Calculated properties

## cubic BaZrO3 in Pm-3m, As substituting for O, 16.7% As
PBE results
mean distance from the doped site to its 2 nearest neighbours: 2.694 Å
change in volume per atom: 14.43 %

## cubic SrTiO3 in Pm-3m, Hf substituting for Ti, 1 in 7
mBJ results
computed widest gap near the Fermi level: 3.027 eV
computed gap between filled and empty levels: 3.027 eV
experiment: SrTiO3 (Pm-3m): band gap 3.26 eV (an indirect gap, at a low temperature, by optical absorption, on a single crystal)

## BST50 (BaSrTi2O6) in I4mm
LDA results
computed widest gap near the Fermi level: 1.735 eV
computed gap between filled and empty levels: 1.735 eV
experiment: BaSrTi2O6 (alloy, Pm-3m): band gap 3.46 eV (film, optical absorption edge)

## orthorhombic barium indate, neutral missing O atom (site 1 of 3), 36-atom supercell
PBEsol results
largest shift of a host atom: 0.379 Å

## divanadium carbide (V2C) in P-3m1, (10-10) face, d_slab = 12.4 Å
PBE results
work function: 2.7 eV

## LuNbO4 in P2/c, (001) surface, 7.8 Å film
PBE results
mean distance to the nearest neighbour: 1.935 Å
distance between the film's outermost nuclei: 7.190 Å
shortest distance between two atoms: 1.842 Å

## TaAsP (010) in C2/m, d_slab = 6.7 Å
PBEsol results
surface energy: 2.0 J/m²

## CsRbAgInBr6 in F-43m
PBE results
formation energy: -1.3 eV per atom